Q: What does G0W0@r²SCAN give for ReK<sub>2</sub>H<sub>9</sub> in P-62m, #189 (with r2SCAN cell and atomic positions)?
A: The calculated band gap is 7.95 eV.

Q: What does optB86b-vdW give for eta-carbide-type Ni<sub>2</sub>Ti<sub>4</sub>O?
A: The bulk modulus is 179 GPa.

Q: What does PBE0 give for NaCl-type YbTe?
A: The calculated least direct gap is 2.46 eV.

Q: What does B3LYP give for KIO4 in I41/a (remark: of the electrons alone, at long wavelengths)?
A: The refractive index is 1.57 and the birefringence is 0.0220.
When it is measured, the refractive index is 1.63 (tetragonal, at 589 nm, anisotropic crystal).

Q: What does RPA give for Cr<sub>3</sub>C<sub>2</sub> in Pnma, #62 (with r2SCAN cell and atomic positions)?
A: The cohesive energy is 5.13 eV per atom.
When Cr3C2 (Pnma) is measured, the cohesive energy is 5.67 eV per atom (orthorhombic, atomization energy from thermochemical data at 298 K).

Task: estimate the optB88-vdW result for chalcopyrite AlCuSe<sub>2</sub> in I-42d, #122.
Answer: volume 22.2 Å³ per atom
When it is measured, the volume is 21.54 Å³/atom (diffraction).

Task: estimate the r²SCANh result for CeCo3B2 in P6/mmm.
Answer: energy of formation -0.31 eV per atom

Q: What does OFR2 give for B20 MnSi in P2<sub>1</sub>3, #198?
A: The energy of formation is -0.44 eV per atom.
As measured, it has a formation enthalpy of -58.62 kJ/mol.

Q: What does r²SCANh give for K2NiF4-type ZrBa<sub>2</sub>S<sub>4</sub>?
A: The calculated least direct gap is 1.62 eV.

Q: What does revPBE+D3 give for La3LuSe6 in Pnnm?
A: The calculated least direct gap is 0.33 eV.
As measured, it has a band gap of 1.26 eV (powder, diffuse reflectance).

Task: estimate the HSEsol result for hexagonal close-packed Zn.
Answer: elastic constant C33 70.1 GPa, elastic constant C44 42.2 GPa and elastic constant C66 83.6 GPa
Experimentally, it has a C33 of 61 GPa (hcp, single crystal, 298 K), a C44 of 39.6 GPa (hexagonal, single crystal, 298 K) and a C66 of 63.6 GPa (single crystal, 295 K, ultrasonic pulse).

Task: estimate the HSE06+D3 result for α′-V<sub>2</sub>NaO<sub>5</sub>.
Answer: spin moment of V 0.39 μB

Q: What does PBE give for A-type Pr<sub>2</sub>O<sub>3</sub> in P-3m1, #164 (remark: 4f levels left out)?
A: The calculated least direct gap is 4.09 eV.

Task: estimate the HSEsol result for CuHg(SeO3)2 in P21/c.
Answer: energy of formation -0.74 eV per atom

Q: What does rVV10 give for CsCl-type PdLu?
A: The energy of formation is -0.92 eV per atom.

Task: estimate the rVV10 result for Rh2FeSn in I4/mmm.
Answer: net moment 0.98 μB per atom
In the lab, it shows a saturation moment per atom of 0.76 μB (tetragonally distorted Heusler, from low-field study).